DFT results

- C₁₅H₁₄Cl₂ (space group P1̄): r2SCAN+rVV10 average Bader charge of C -0.01 e, average Bader charge of H 0.05 e, average Bader charge of Cl -0.27 e
- RbMn₂Br₆ (space group C2/m): r2SCAN+U+rVV10 effective hole mass along a direction tilted 2° from the c axis 3.8 m₀, hole effective mass at 2° from the normal to the bc plane 37 m₀
- CrCo₃As₄ (space group Pm): r²SCAN minimum cobalt–arsenic bond distance d_min 2.34 Å, minimum chromium–arsenic bond distance d_min 2.43 Å
- TlCeMgCl₆ (space group P3̄1c): r2SCAN+U electron effective mass for density of states calculations 33 m₀, N_C (300 K) 4.8e+21 cm⁻³, spacing of the two lowest conduction bands in the spin channel of the CBM 0.00 eV, energy separation to the opposite-spin conduction band minimum 0.83 eV, hole DOS effective mass 26 m₀, valence band effective density of states N_v at 300 K 3.3e+21 cm⁻³
- ScZrTiAl (space group P4/nmm): r²SCAN magnetic moment 0.00 μB per atom
- RbNi₂Se₃ (space group R3̄m): r²SCAN calculated bandgap 0.54 eV
- CuMg₁₄MnO₁₆ (space group Pmmm): r2SCAN+U absolute value of the nuclear quadrupole coupling constant of manganese 7.78 MHz, frequency of the uppermost Mn NQR line 2.14 MHz
- NaNd(SO4)2·H2O (space group P3121): r²SCAN V/N 12.1 Å^3/atom; vs observed: volume 12.01 Å³/atom (296 K, diffraction)